Calculated properties

When zinc germanium phosphide [R3m, no. 160] is calculated with GGA-PBEsol, the volume per atom is 20 Å^3/atom. When ZnGeP2 (I-42d) is measured, the volume is 20.05 Å³/atom (diffraction).
When indium nitride [F4̄3m, no. 216] is calculated with B1WC, the volume per atom is 15 Å^3/atom. Experimentally, InN (P63mc) has a volume of 15.39 Å³/atom (diffraction).
When SnCeO₄ [P4/nmm, no. 129] (2/2 superlattice) is calculated with optB88-vdW+U, the volume per atom is 13 Å^3/atom.
We ran GGA-PBEsol on ZnCo₄Hf [F4̄3m, no. 216] and found that its volume per atom is 12 Å^3/atom.
We ran MACE-MPA-0 (machine-learned potential) on Ir₃Nb [P6₃/mmc, no. 194] and found that its volume per atom is 15 Å^3/atom. As measured, Ir3Nb (Pm-3m) has a volume of 14.72 Å³/atom (diffraction).
We ran r²SCAN on La2Pd4Sb2AsP [P21/m] (2 + 2 superlattice) and found that its volume per atom is 21 Å^3/atom.
We ran GFN1-xTB (tight binding) on NiCoSi₂ [Pmn2₁, no. 31] (2/2 superlattice) and found that its volume per atom is 13 Å^3/atom.
When Al₃RuNi [Cmme, no. 67] (2/2 superlattice) is calculated with PET-OMat-S (machine-learned potential), the volume per atom is 13 Å^3/atom.
We ran GGA-PBEsol on calcium oxide and found that its volume per atom is 14 Å^3/atom. Experimentally, CaO (Fm-3m) has a volume of 13.92 Å³/atom (298 K, diffraction).
We ran PET-MAD-S 1.6+D3(BJ) (machine-learned potential) on ZnCdCa₂Se₂S₂ [Pm, no. 6] (2/2 superlattice) and found that its volume per atom is 28 Å^3/atom.
When IrNbSi [Pnma, no. 62] is calculated with HSE12, the volume per atom is 15 Å^3/atom. Experiment gives it a volume of 14.76 Å³/atom (diffraction).
We ran PET-OMAD-S (machine-learned potential) on Bi₂Sc₃Te [P3̄m1, no. 164] and found that its volume per atom is 25 Å^3/atom.
When CaMg2Se3 [P-3m1] is calculated with GGA-PBEsol, the volume per atom is 22 Å^3/atom.
We ran PET-OMat-S+D3(BJ) (machine-learned potential) on full-Heusler TiFe₂Si and found that its volume per atom is 11 Å^3/atom.
When Cu4InSb [F-43m] is calculated with vdW-DF-cx, the volume per atom is 15 Å^3/atom.
We ran PET-OMAD-S (machine-learned potential) on Cu₂SnIn [P3̄m1, no. 164] (4/4 superlattice) and found that its volume per atom is 18 Å^3/atom.